Experiment gives SbAsO3 (P21/c) a volume of 16.33 Å³/atom (diffraction). At the r2SCAN+rVV10 level, SbAsO$_3$ (Pnma, orthorhombic) (no spin) shows a cell volume per atom of 17.6 Å³/atom. Measurements on HfPtSi (Pnma) find a volume of 15.91 Å³/atom (diffraction). At the r²SCAN level, HfPtSi (Pnma, orthorhombic) shows a cell volume per atom of 16.0 Å³/atom. At the r2SCAN+rVV10 level, Si2PF11 (Cm) shows a cell volume per atom of 15.4 Å³/atom. At the r²SCAN level, Hf$_4$ZrS$_3$ (P-6m2, hexagonal) shows a cell volume per atom of 19.0 Å³/atom. According to r²SCAN, KBa$_2$Ge$_2$Cl (Cmmm, orthorhombic) has a cell volume per atom of 34.5 Å³/atom. Experimentally, Hg3ZrSe2Br6 (P21/c) has a volume of 29.88 Å³/atom (diffraction). According to r2SCAN+rVV10, Hg3ZrSe2Br6 (C2/c) has a cell volume per atom of 29.9 Å³/atom. At the r²SCAN level, Ra$_5$Ac (Cmmm, orthorhombic) shows a cell volume per atom of 65.6 Å³/atom. According to r²SCAN, Ca$_3$Rh$_2$O$_6$ (C2/m, monoclinic) has a cell volume per atom of 12.5 Å³/atom. According to r²SCAN, Th$_2$CO (R-3m, rhombohedral) has a cell volume per atom of 17.8 Å³/atom. According to r2SCAN+rVV10, Bi3SICl2 (C2/m) has a cell volume per atom of 32.8 Å³/atom. At the rev-vdW-DF2 level, NaHSe (P2$_1$/m, monoclinic) shows a cell volume per atom of 19.2 Å³/atom. According to r²SCAN, LiSr$_2$SbO (P4/mmm, tetragonal) has a cell volume per atom of 23.3 Å³/atom. According to r²SCAN, Hf$_2$Ni$_3$Ge$_4$ (Cmce, orthorhombic) has a cell volume per atom of 14.4 Å³/atom. As measured, LiH (Fm-3m) has a volume of 8.45 Å³/atom (diffraction). According to r²SCAN, LiH (P6$_3$/mmc, hexagonal) has a cell volume per atom of 8.2 Å³/atom. According to r²SCAN, KTl$_3$PbS$_3$ (Cc, monoclinic) has a cell volume per atom of 28.7 Å³/atom. According to r2SCAN+rVV10, MoSn$_5$Se$_2$ (P-3m1, trigonal) has a cell volume per atom of 25.0 Å³/atom.